{"formula": "zinc-blende SnC", "sg": "F-43m", "case": "(110) surface, 7.1 Å film, hydrogen-capped", "xc": "DFT-LDA", "electron affinity (EA) [eV]": 2.6}
{"formula": "monoclinic ordered HfS1.5Se0.5", "sg": "Cm", "case": "nanosheet, 1-layer", "xc": "HSE06 hybrid DFT", "electron affinity (EA) [eV]": 4.9}
{"formula": "orthorhombic tridymite (silica)", "sg": "C2221", "case": "(110) surface plane, 8.8 Å thick", "xc": "DFT (PBEsol)", "electron affinity (EA) [eV]": 4.6, "observed": "SiO2 (phase not stated): electron affinity 0.9 eV"}
{"formula": "monoclinic InGa5Te6", "sg": "Cm", "case": "nanosheet, 1-layer", "xc": "r2SCAN+D4", "electron affinity (EA) [eV]": 3.5}
{"formula": "lead selenide", "case": "(110) surface slab, about 15 Å thick, with tin in place of the outermost lead", "xc": "LAK", "electron affinity (EA) [eV]": 4.3}
{"formula": "diamond cubic Si", "sg": "Fd-3m", "case": "(001) surface, 9.5 Å film, hydrogen-capped", "xc": "HSE06@PBE", "electron affinity (EA) [eV]": 3.5}
{"formula": "tungstenite (tungsten disulfide)", "sg": "P63/mmc", "case": "nanosheet, 2-layer stack", "xc": "r2SCAN+rVV10", "electron affinity (EA) [eV]": 4.0, "observed": "WS2 (R3m): electron affinity 3.62 eV (film, 1 layer, inverse photoemission with UPS)"}
{"formula": "gallium phosphide", "case": "(11-20) surface slab, ≈8-Å-thick layer", "xc": "DFT (PBEsol)", "electron affinity (EA) [eV]": 3.9}